DFT results

At the DFT-PBE level, a freestanding sheet of tantalum ditelluride (strained +4.5% along both in-plane axes) shows a density of states within about 0.2 eV of the Fermi level of 0.891 states/eV per atom, an energy relative to the unstrained cell of 47.03 meV/atom and a mean in-plane stress, positive in tension of 3.851 N/m. At the LAK level, tetragonal HfNbN2 in P4/mmm (cell parameters taken from HfVN2) shows a density of states within about 0.2 eV of the Fermi level of 0.402 states/eV per atom and a mean Fermi velocity of 8.721 10⁵ m/s. At the rSCAN level, monoclinic WMoP2As2 in Cm shows a density of states within about 0.2 eV of the Fermi level of 0.169 states/eV per atom. At the DFT-PBEsol level, Sr2CuO4 in I4/mmm (+3% uniaxial strain along [001]) (remark: doubtful) shows a density of states within about 0.2 eV of the Fermi level of 0.352 states/eV per atom. According to PW91, fcc iridium in Fm-3m has a density of states within about 0.2 eV of the Fermi level of 0.966 states/eV per atom, a mean Fermi velocity of 7.623 10⁵ m/s, a shear modulus (Hill average) of 203.7 GPa, a Young's modulus (Hill average) of 510.4 GPa, an elastic constant C11 of 547.4 GPa and an elastic constant C12 of 242.8 GPa. When it is measured, the shear modulus is 209 GPa (fcc), the Young's modulus is 538 GPa (293 K), the C11 is 609 GPa and the C12 is 242 GPa (single crystal, 300 K). According to RPBE, CoAg3 in P-6m2 (+2% biaxial strain in the (0001) plane) has a density of states within about 0.2 eV of the Fermi level of 0.743 states/eV per atom, a mean Fermi velocity of 4.317 10⁵ m/s, a spin polarisation near the Fermi level of -60.28 % and a largest spin moment on one atom of 1.890 μB. According to PW91, hexagonal tin selenide in P63/mmc (remark: doubtful) has a density of states within about 0.2 eV of the Fermi level of 0.155 states/eV per atom. At the optB86b-vdW level, CeNi4Al in Cmmm (remark: doubtful) shows a density of states within about 0.2 eV of the Fermi level of 1.111 states/eV per atom. At the DFT (LDA) level, cubic PtAu in Pm-3m shows a density of states within about 0.2 eV of the Fermi level of 0.691 states/eV per atom, a mean Fermi velocity of 4.974 10⁵ m/s, a shear modulus (Hill average) of 35.94 GPa, a Young's modulus (Hill average) of 102.8 GPa and an energy relative to the CuPt type structure of 95.77 meV/atom. According to TPSS, rhombohedral ZrVWC2 in R3m ((0001) in-plane biaxial strain of +1.2%) (remark: doubtful: the k-mesh, or the interpolation on it, may be too coarse) has a density of states within about 0.2 eV of the Fermi level of 0.316 states/eV per atom. According to DFT-PBE, monoclinic PtCoGeSi in Pm has a density of states within about 0.2 eV of the Fermi level of 0.306 states/eV per atom. At the DFT-r2SCAN level, trigonal SnSeTe in P3m1 shows a density of states within about 0.2 eV of the Fermi level of 0.448 states/eV per atom. At the SCAN level, hexagonal HfZrN2 in P-6m2 shows a density of states within about 0.2 eV of the Fermi level of 0.254 states/eV per atom. At the PBE+D3(BJ) level, TiSSe in P3m1 shows a density of states within about 0.2 eV of the Fermi level of 0.251 states/eV per atom, a mean Fermi velocity of 3.654 10⁵ m/s, a shear modulus (Hill average) of 30.64 GPa, a Young's modulus (Hill average) of 73.88 GPa, an elastic constant C11 of 125.2 GPa and an elastic constant C12 of 26.69 GPa. At the DFT-r2SCAN level, monoclinic Pb3Ge5 in Pm shows a density of states within about 0.2 eV of the Fermi level of 0.272 states/eV per atom. At the PBE+D2 level, trigonal V3S4Se2 in P-3m1 (uniaxial [11-20] strain of +1.5%) shows a density of states within about 0.2 eV of the Fermi level of 0.746 states/eV per atom, a spin polarisation near the Fermi level of 0.63 % and a largest spin moment on one atom of 0.265 μB. At the DFT-r2SCAN level, β-dimolybdenum nitride (under biaxial strain of +2% in the (001) plane, other dimensions fixed) shows a density of states within about 0.2 eV of the Fermi level of 0.683 states/eV per atom, an energy relative to the unstrained cell of 20.86 meV/atom and a mean in-plane stress, positive in tension of 13.45 GPa. According to DFT-PBE, cubic iron monosilicide in P213 (cell parameters taken from RuSi) has a density of states within about 0.2 eV of the Fermi level of 0.903 states/eV per atom, a spin polarisation near the Fermi level of -75.86 % and a largest spin moment on one atom of 1.198 μB. At the DFT (LDA) level, hexagonal MoReS2Se2 in P-6m2 shows a density of states within about 0.2 eV of the Fermi level of 0.553 states/eV per atom and a largest spin moment on one atom of 0.002 μB. According to BLYP, cubic FeCoPd2 in Fm-3m has a density of states within about 0.2 eV of the Fermi level of 1.521 states/eV per atom, a mean Fermi velocity of 2.214 10⁵ m/s, a spin polarisation near the Fermi level of -86.36 % and a largest spin moment on one atom of 3.105 μB. At the DFT-PBE level, tetragonal TiHfCN in P4/mmm (uniaxial [001] strain of +0.8%) shows a density of states within about 0.2 eV of the Fermi level of 0.315 states/eV per atom, a mean Fermi velocity of 6.313 10⁵ m/s, an energy relative to the unstrained cell of 1.171 meV/atom and a uniaxial stress, positive in tension of 4.162 GPa. According to DFT-PBEsol, Heusler MnPd2Sb in Fm-3m has a density of states within about 0.2 eV of the Fermi level of 0.431 states/eV per atom, a mean Fermi velocity of 5.382 10⁵ m/s, a spin polarisation near the Fermi level of -15.41 % and a largest spin moment on one atom of 3.929 μB. Experiment gives it an ordered moment of 4.4 μB (for Mn, magnetic and neutron diffraction study). According to rSCAN, tetragonal YC2 in I4/mmm has a density of states within about 0.2 eV of the Fermi level of 0.248 states/eV per atom and a mean Fermi velocity of 9.614 10⁵ m/s. According to LAK, MoTi3NbN5 in I4mm (on the lattice of HfTi3NbN5) has a density of states within about 0.2 eV of the Fermi level of 0.521 states/eV per atom.